Computed values

Al3 In1 Mg2 Se8 (space group R-3m)
functional: PBEsol
volume: 23 Å³/atom

LiNbO3-type lithium tantalate, +3% [0001] uniaxial strain
functional: r2SCAN
volume: 11 Å³/atom
lab value: unstrained LiTaO3 (R3c): volume 10.56 Å³/atom (diffraction)

O1 Pt3 S1 Se3 Te1 (space group Cm)
functional: rVV10
volume: 21 Å³/atom

Mo1 Nb5 (space group Cmmm)
functional: HSE06
volume: 17 Å³/atom

Cl1 F3 Pd1 Rb2 (space group Amm2)
functional: HSE06
volume: 24 Å³/atom

V3Mo3Pd2 (space group R32)
functional: HSE06
volume: 14 Å³/atom

Ca3SiO (space group Imma), +1% biaxial strain in the (001) plane
functional: PET-MAD-S 1.6 (machine-learned potential)
volume: 21 Å³/atom
lab value: unstrained Ca3SiO (Pnma): volume 20.98 Å³/atom (diffraction)

L12 TiIr3 (space group Pm-3m)
functional: LDA
volume: 14 Å³/atom
lab value: volume 14.36 Å³/atom (diffraction)

CsAuF6 (space group R-3m), -1% biaxial strain in the (0001) plane
functional: SCAN+rVV10
volume: 17 Å³/atom

Sc2 Y1 (space group I4/mmm)
functional: PBEsol
volume: 26 Å³/atom

LaRh2ZnIn2 (space group Cccm)
functional: PET-OMat-S (machine-learned potential)
volume: 21 Å³/atom

Al1 In1 Li2 S1 Se3 (space group P1)
functional: MACE-MPA-0 (machine-learned potential)
volume: 24 Å³/atom

CdZnSeTe (space group Pmm2)
functional: PET-OMAD-S (machine-learned potential)
volume: 28 Å³/atom

Cd1 F6 Pb1 (space group R-3)
functional: LDA
volume: 14 Å³/atom

Mo1 Pt1 S2 Te2 (space group P3m1)
functional: rVV10
volume: 24 Å³/atom

ordered CdS0.5Se0.5 (space group I41/amd)
functional: HSE06
volume: 22 Å³/atom